ordered Ba0.5Ca0.5 (space group P4/mmm) was studied in r²SCAN, where its volume equals 54 Å3/atom.
BaAu4Ga4 (space group P4/nbm) was studied in r²SCAN, where its volume equals 22 Å3/atom.
MgFeO2 (space group I41/a) was studied in r²SCAN+U, where its volume equals 10 Å3/atom.
Mn2BS4 (space group Fd-3m) was studied in PBE, where its volume equals 14 Å3/atom.
Within r²SCAN, Cu3O4 (space group P4/m) is found to have a volume of 12 Å3/atom.
Mg7Co3O9 (space group P4/mmm) was studied in r²SCAN, where its volume equals 9 Å3/atom.
hcp Tc (space group P63/mmc) was studied in r²SCAN, where its volume equals 14 Å3/atom. Measurements on Tc (P63/mmc) find a volume of 14.30 Å³/atom (diffraction).
LiCr2F6 (space group Pc) was studied in r²SCAN, where its volume equals 11 Å3/atom.
Within r²SCAN+U, Sr2Ni(SeO3)3 (space group P-1) is found to have a volume of 15 Å3/atom.
Within r²SCAN, Be2(SO4)F2 (space group Fdd2) is found to have a volume of 12 Å3/atom.
Ba4Zr3TiO12 (space group P4/mmm) was studied in HSE06, where its volume equals 14 Å3/atom.
Within PBEsol, Hf3Zr3N (space group R3) is found to have a volume of 19 Å3/atom.
Within r²SCAN+rVV10, KBaGaTe5 (space group I4/mcm) is found to have a volume of 32 Å3/atom.
Within r²SCAN+U, MgCrVO4 (space group Imma) is found to have a volume of 11 Å3/atom.
Mg2IrAg (space group Fm-3m) was studied in r²SCAN, where its volume equals 16 Å3/atom.
CaEu4Cl4F6 (space group I4/mmm) was studied in r²SCAN, where its volume equals 18 Å3/atom.
Within r²SCAN+U, KMoN2F4 (space group Cm) is found to have a volume of 16 Å3/atom.
Within r²SCAN+U, FrFeF6 (space group R-3) is found to have a volume of 17 Å3/atom.
LiMn2N2 (space group Pc) was studied in r²SCAN, where its volume equals 10 Å3/atom.
MnFeIn4O8 (space group F-43m) was studied in r²SCAN+U, where its volume equals 13 Å3/atom.
LuFe4Sn (space group F-43m) was studied in r²SCAN, where its volume equals 16 Å3/atom.
Lu2HgTe4 (space group P-3m1) was studied in r²SCAN+rVV10, where its volume equals 34 Å3/atom.
Po3O4Te2 (space group R-3m) was studied in r²SCAN+rVV10, where its volume equals 20 Å3/atom.
Within r²SCAN, NaMn2F6 (space group Pmn21) is found to have a volume of 13 Å3/atom.